When the Mn-Fe-Pd-Ni compound MnFePd3Ni3 [Amm2, No. 38] (+1.5% uniaxial deformation along [010], cell otherwise fixed) is calculated with DFT-PBE, the average distance from each atom to its closest neighbor is 2.597 Å, the shortest bond length from Mn to its first coordination sphere is 2.604 Å and the longest Mn bond length in the first coordination shell is 2.738 Å.
We ran PW91 on Hf3NbC4 (hafnium niobium carbide) [R-3m, No. 166] and found that its electronic density of states near the Fermi level (within about 0.2 eV) is 0.249 states/eV per atom.
We ran DFT-r2SCAN on NbCoCu [Imma] (-1.2% uniaxial strain along [001]) and found that its a is 4.767 Å, its unit-cell parameter b is 4.845 Å, its unit-cell parameter c is 6.911 Å, its volumetric mass density is 8.963 g cm⁻³, its average distance from each atom to its closest neighbor is 2.535 Å and its shortest bond length from Nb to its first coordination sphere is 2.801 Å.
When an ultrathin sheet of In3Se2S (under an in-plane biaxial strain of +1.5%) is calculated with optB86b-vdW (remark: doubtful), the ionisation energy is 6.17 eV.
We ran DFT-r2SCAN on an ultrathin sheet of WSSe (remark: doubtful) and found that its CBM depth below vacuum is 4.01 eV.
When Ta3Nb3CN2 [P3m1, No. 156] is calculated with MACE-MPA-0 (machine-learned potential), the modulus of rigidity (Hill average) is 78.27 GPa, the Young's modulus E in the Hill approximation is 214.1 GPa, the single-crystal elastic constant C11 is 413.0 GPa, the single-crystal elastic constant C12 is 174.3 GPa, the single-crystal elastic constant C13 is 198.0 GPa and the single-crystal elastic constant C33 is 470.9 GPa.
We ran DFT-PBE on filled skutterudite SrOs4Sb12 and found that its formation energy from the elements is -0.13 eV atom⁻¹.
We ran DFT-PBE on the Fe-Co-Cu compound FeCo2Cu [P4/mmm, No. 123] and found that its electronic density of states near the Fermi level (within about 0.2 eV) is 0.691 states/eV per atom, its mean magnitude of the group velocity on the Fermi surface is 3.528 10⁵ m/s, its spin polarization P close to the Fermi level is -50.21 % and its maximum local spin moment is 2.682 μ_B.
We ran DFT-PBEsol on ordered Hf0.5Zr0.5S2 [Pmmn, No. 59] (remark: doubtful: it includes the strain energy of another functional's geometry) and found that its formation energy from the elements is -1.37 eV atom⁻¹.
Measurements on HgAl2Se4 (defect chalcopyrite, I-4) find a bulk modulus of 66 GPa. When HgAl2Se4 [Fd-3m] is calculated with DFT-r2SCAN, the B0 is 71 GPa.
We ran DFT-PBE on CaPbZrTiO6 [Pm, No. 6] (ε_biax = +1% in the (010) plane) (remark: doubtful) and found that its conduction-band effective mass is 1.00 m_0.
We ran DFT-PBE on a sheet of GeSb2Te4 (+1% uniaxial strain along a shortest lattice vector) and found that its strain energy is 0.470 meV atom⁻¹ and its in-plane uniaxial stress (+ tensile, − compressive) is 0.800 N/m.
We ran DFT-PBEsol on an ultrathin sheet of Hf2TiS3Se3 and found that its CBM depth below vacuum is 5.32 eV.
When Mn3SnC (manganese tin carbide) [Pm-3m, No. 221] is calculated with MACE-MPA-0 (machine-learned potential), the average volume per atom is 12.4 Å³/atom.
When Ga2AlPAs2 [I-4m2, No. 119] is calculated with DFT (LDA), the harmonic average of the effective mass of holes over crystal directions is 0.173 m_0.
Measurements on Ti (P63/mmc) at ambient pressure find a band gap of 0 eV (a metal, no gap). When omega-phase Ti (P = 4 GPa) is calculated with rev-vdW-DF2, the calculated band gap Eg is 0.00 eV.
We ran DFT-PBE on Ba2SrZr2SnO9 [P3m1, No. 156] (P = 12 GPa) and found that its average volume per atom is 13.8 Å³/atom.
We ran DFT-PBE on Li2CoCl4 (lithium cobalt chloride) [Cmmm, No. 65] (ε_biax = -4.5% in the (001) plane) (remark: doubtful) and found that its conduction-band effective mass is 6.99 m_0.
We ran vdW-DF-cx on the Mo-Ru compound MoRu [P-6m2, No. 187] and found that its lowest Γ-point phonon frequency excluding acoustic modes (imaginary reported as negative) is 136.2 cm⁻¹.
We ran DFT-PBEsol on In2Al5As7 [I-4m2] (-1.5% biaxial strain in the (110) plane) and found that its calculated band gap Eg is 1.04 eV.
We ran HSE06@PBE on Ba3HfF10 (barium hafnium fluoride) [Pmmm, No. 47] and found that its calculated Eg (direct) is 7.850 eV.
We ran DFT (LDA) on an ultrathin sheet of VReS4 (vanadium rhenium sulfide) and found that its ionisation energy is 5.80 eV.
When anti-Ruddlesden-Popper Sr4Sb2O [I4/mmm] (on the lattice of Sr4Bi2O) is calculated with DFT-PBEsol (remark: without LO-TO splitting), the highest phonon wavenumber at q = 0 (without LO–TO splitting) is 283 cm⁻¹.
When ordered PbTi0.5Zr0.5O3 [P4/mmm, No. 123] is calculated with DFT-r2SCAN (remark: doubtful: it includes the strain energy of another functional's geometry), the formation energy from the elements is -2.64 eV atom⁻¹.